Computed values

Compound & Space group & lab value & Functional & Remark & V/N [Å3/atom] \\
\hline
GaAlPSb & Cm & - & DFT-PBEsol & - & 24.2 \\
SrCaPt6Ga4 & P6/mmm & - & hybrid DFT (HSE06) & - & 18.1 \\
MoSn4S10 & C2/m & - & r2SCAN+rVV10 & - & 22.4 \\
ordered In4.5Ga0.5Sn & Pmmm & - & PET-OMAD-S (machine-learned potential) & doubtful: it relaxed to a cell whose proportions differ from the given one's by over 8% & 25.2 \\
Mg2Y2Pd8Sn3Pb & Cm & - & DFT-PBEsol & - & 17.9 \\
PrAu2Si2 & I4/mmm & volume 18.87 Å³/atom (diffraction) & MACE-MPA-0 (machine-learned potential) & - & 19.7 \\
Zr4CoPt & I422 & - & PET-OMat-S (machine-learned potential) & - & 19.5 \\
NbVSi & Pnma & - & PET-OMat-S (machine-learned potential) & - & 14.9 \\
Ca5PdAu4 & P4/mmm & - & DFT-PBEsol & - & 22.3 \\
MoReS2Se2 & Pm & - & rev-vdW-DF2 & - & 19.0 \\
SrCaHgAs2 & Cmc2_1 & - & DFT (r2SCAN) & - & 26.6 \\
Pt3Pd & P6_3/mmc & - & r2SCAN+SOC & - & 15.3 \\
RhAg6Au2 & Immm & - & PET-OMat-S (machine-learned potential) & - & 17.4 \\
Ag2Zn4AlGaO8 & Amm2 & - & hybrid DFT (HSE06) & - & 12.5 \\
Ca2Au2Cu & Immm & - & MACE-MPA-0 (machine-learned potential) & - & 22.9 \\
MoAs & P-6m2 & - & DFT-PBEsol & - & 15.8 \\
Ti4TaV3N4 & I4mm & - & DFT-PBEsol & - & 11.2 \\
SrZrPI & R3m & - & DFT-PBEsol & - & 26.3 \\
Na4In4AsP3 & P1 & - & DFT (r2SCAN) & - & 25.6 \\
Zr3Zn2O & P4_132 & - & MACE-MPA-0 (machine-learned potential) & - & 16.6 \\
Cu5CoPt2Ni6 & Cm & - & DFT (r2SCAN) & doubtful & 11.7 \\
Ti2C & P-62m & - & MS-PBEl & - & 11.7 \\
CdTe & Pnma & CdTe (F-43m): volume 34.01 Å³/atom (diffraction) & SevenNet-0+D3(BJ) (machine-learned potential) & doubtful: it relaxed to a cell whose proportions differ from the given one's by over 8% & 32.0 \\
V6Cr2Mo3In & Immm & - & DFT (r2SCAN) & - & 14.0 \\
Ta3W13 & Amm2 & - & DFT-PBEsol & - & 16.0 \\
MgSc5N6 & C2/m & - & r2SCAN+rVV10 & - & 11.2 \\
Ti2Nb2In & C2/m & - & DFT (r2SCAN) & - & 18.3 \\
L12 HfIr3 & - & volume 15.23 Å³/atom (diffraction) & SevenNet-0 (machine-learned potential) & - & 15.6 \\
HfNb2MoC4 & C2/m & - & DFT-PBEsol & - & 11.0 \\
Ag6AsPSe8 & Pm & - & DFT (r2SCAN) & - & 24.8 \\
GdPd2Ga3 & P6/mmm & - & DFT (r2SCAN) & - & 17.4 \\
Cu4Al2InGaO8 & C2/m & - & SevenNet-l3i5 (machine-learned potential) & - & 11.5 \\